First-principles data

With DFT (r2SCAN), we obtain for rhombohedral CdHg2Zn2Te5 (space group R3m) a m_e* of 0.04 m0.
With TASK, we obtain for the (11-20) rhombohedral SrMgZn2 surface (space group R-3m) (6.9 Å film) a density of states within about 0.2 eV of the Fermi energy of 0.608 states/eV per atom.
Calculations on neutral interstitial Fe (Fe_{i}) in filled skutterudite PrFe4As12 (34-atom cell, from the pure elements) with DFT-PBEsol (remark: doubtful) yield an E_form of 0.9 eV.
Calculations on the (100) surface of MnNiP (space group P4/nmm) (8.4 Å film) with DFT (LDA) yield a theoretical E_g of 0.0 eV.
With DFT-PBEsol, we obtain for a neutral Si-on-Au antisite in YAuSi (space group Pnma) (24-atom cell, from the pure elements) an E_form of 0.7 eV.
Calculations on the (100) orthorhombic Rb2PdP2 surface (space group Cmcm) (6.5 Å film) with vdW-DF-C09 (remark: doubtful: the pseudopotential, basis or grid may have caused an error) yield a theoretical E_g of 1.2 eV.
Calculations on Sb replacing Se (SbSe) (site 5 of 7) in monoclinic W3MoSe7Te (space group Pm) (1 in 28) with r2SCAN+D3(BJ) yield a ΔE_sub of 2.3 eV.
With DFT (r2SCAN), we obtain for the (100) tetragonal Ba2Ca2SbBiS surface (space group I4mm) (13.0 Å film) an average nearest-neighbor distance of 3.003 angstrom, a z_max − z_min of the slab's atomic positions of 11.06 angstrom and a smallest interatomic separation of 2.634 angstrom.
With hybrid DFT (HSE06), we obtain for S replacing Br (SBr) in tetragonal Rb2PtBr2I4 (space group I4/mmm) (1 in 8) a total spin magnetic moment of the cell of 1 μB and a largest local spin magnetic moment μ_spin of 0.509 μB.
With SG4, we obtain for La replacing Lu (LaLu) (7-fold site) in orthorhombic Lu3TaO7 (space group C2221) (1 in 12) (remark: doubtful: it includes the strain energy of another functional's geometry) a ΔE_sub of 0.2 eV.
With HSEsol, we obtain for the (110) tetragonal Ta2Pd3 surface (space group I4/mmm) (6.0 Å film) a work function φ of 4.4 eV.
Calculations on Nb substituting for Sn in Sr2SnO4 (space group Cmce) (1 in 4) with DD-RSH-CAM yield a theoretical maximum bandgap in the neighbourhood of the Fermi energy of 3.486 eV, a theoretical ε(lowest unoccupied) − ε(highest occupied) of 3.012 eV, a total spin magnetic moment of the cell of 1 μB and a largest local spin magnetic moment μ_spin of 0.570 μB. As measured, undoped Sr2SnO4 (Cmce) has an optical gap of 4.6 eV (roughly, at an unstated temperature, by optical absorption).
Calculations on Ta5Mo4 (space group I4/mmm) with r2SCAN-L yield a density of states within about 0.2 eV of the Fermi energy of 0.721 states/eV per atom.
Calculations on a neutral Au vacancy (next to 8 Au and 2 Cu) in SrAu11Cu (space group P-1) (26-atom cell, from the pure elements) with hybrid DFT (HSE06) (remark: doubtful: it includes the strain energy of another functional's geometry) yield an E_form of 1.0 eV.
With PET-OMAD-S (machine-learned potential), we obtain for a neutral Te-site vacancy (VTe) (site 4 of 8) in monoclinic Ge2BiSb3Te8 (space group Cm) (42-atom cell, from the pure elements) (remark: doubtful: it includes the strain energy of another functional's geometry) an E_form of 1.6 eV.
With HISS, we obtain for HgPtCl6 (space group C2/m) a m_e* of 1.23 m0.